Mo2NbZr [P2/m] / GGA-PBEsol / calculated density: 9.154 g/cm^3 / mean NN distance: 2.741 Å / lattice parameter along the a axis: 2.875 Å / b: 4.446 Å / c-axis lattice parameter: 5.399 Å / β angle of the conventional unit cell: 98.72 degrees
CFe6Hf3Sn2 [P-3m1] / GGA-PBEsol / calculated density: 11.65 g/cm^3 / mean NN distance: 2.407 Å / lattice parameter along the a axis: 4.258 Å / c-axis lattice parameter: 10.17 Å / average first-shell bond length around the Hf site: 2.759 Å
Mo4Ru [I4/mmm] / GGA-PBE / calculated density: 10.28 g/cm^3 / mean NN distance: 2.706 Å / lattice parameter along the a axis: 2.706 Å / c-axis lattice parameter: 21.38 Å / average nearest-neighbor distance at the 12-coordinate Ru site: 2.715 Å
NaAuB2Te4 [I422] / GGA-PBEsol / calculated density: 7.064 g/cm^3 / mean NN distance: 2.454 Å / lattice parameter along the a axis: 7.686 Å / c-axis lattice parameter: 5.985 Å / average nearest-neighbor distance at the 10-coordinate Au site: 3.207 Å
CsInP2S6 [Imm2] / GGA-PBEsol / calculated density: 3.157 g/cm^3 / mean NN distance: 2.287 Å / lattice parameter along the a axis: 7.130 Å / b: 8.966 Å / c-axis lattice parameter: 8.262 Å / average nearest-neighbor distance at the 4-coordinate In site: 3.079 Å
HfO4V [I-4m2] / GGA-PBE / calculated density: 6.455 g/cm^3 / mean NN distance: 1.967 Å / lattice parameter along the a axis: 3.869 Å / c-axis lattice parameter: 10.09 Å / average nearest-neighbor distance at the 6-coordinate V site: 1.960 Å
NbS2Se2W [P-6m2] / PBE+D3(BJ) / calculated density: 7.189 g/cm^3 / mean NN distance: 2.501 Å / lattice parameter along the a axis: 3.275 Å / c-axis lattice parameter: 12.41 Å / average nearest-neighbor distance at the 6-coordinate Nb site: 2.568 Å
TiGe2O6 [C2] / GGA-PBEsol / calculated density: 3.499 g/cm^3 / mean NN distance: 1.754 Å / lattice parameter along the a axis: 9.530 Å / b: 4.983 Å / c-axis lattice parameter: 5.780 Å / β angle of the conventional unit cell: 91.51 degrees
post-perovskite calcium ruthenium trioxide / r²SCAN / calculated density: 5.644 g/cm^3 / mean NN distance: 2.059 Å / lattice parameter along the a axis: 3.153 Å / b: 9.707 Å / c-axis lattice parameter: 7.274 Å / average nearest-neighbor distance at the 6-coordinate Ru site: 2.000 Å [measured: a = 3.115, b = 9.827, c = 7.296 Å (powder XRD, on the paper's own axes)]
Cd3Se2Te [P-3m1] / GGA-PBEsol / calculated density: 7.213 g/cm^3 / mean NN distance: 2.851 Å / lattice parameter along the a axis: 4.047 Å / c-axis lattice parameter: 10.11 Å / average nearest-neighbor distance at the 6-coordinate Cd site: 2.882 Å
lithium tetrabromogallate [Cmmm] / PBE+D3(BJ) / calculated density: 4.369 g/cm^3 / mean NN distance: 2.547 Å / lattice parameter along the a axis: 8.404 Å / b: 9.348 Å / c-axis lattice parameter: 3.835 Å / average nearest-neighbor distance at the 6-coordinate Ga site: 2.572 Å
Cu3Ge3O8Zn2 [P4mm] / rev-vdW-DF2 / calculated density: 5.008 g/cm^3 / mean NN distance: 1.990 Å / lattice parameter along the a axis: 3.824 Å / c-axis lattice parameter: 15.13 Å / average nearest-neighbor distance at the 4-coordinate Cu site: 1.941 Å
CdHgO2 [P3m1] / GGA-PBEsol / calculated density: 8.486 g/cm^3 / mean NN distance: 2.211 Å / lattice parameter along the a axis: 3.633 Å / c-axis lattice parameter: 11.81 Å / average nearest-neighbor distance at the 4-coordinate O site: 2.222 Å
KLaHf2O6 [Pmm2] / GGA-PBE / calculated density: 7.425 g/cm^3 / mean NN distance: 2.191 Å / lattice parameter along the a axis: 4.111 Å / b: 8.297 Å / c-axis lattice parameter: 4.138 Å / average nearest-neighbor distance at the 6-coordinate Hf site: 2.080 Å
AlGa3P4 [P3m1] / r²SCAN / calculated density: 3.680 g/cm^3 / mean NN distance: 2.360 Å / lattice parameter along the a axis: 3.846 Å / c-axis lattice parameter: 12.68 Å / average nearest-neighbor distance at the 4-coordinate P site: 2.363 Å
B6N5As [P-6m2] / r²SCAN+D3(BJ) / calculated density: 2.727 g/cm^3 / mean NN distance: 1.562 Å / lattice parameter along the a axis: 2.706 Å / c-axis lattice parameter: 20.15 Å / average nearest-neighbor distance at the 3-coordinate As site: 1.562 Å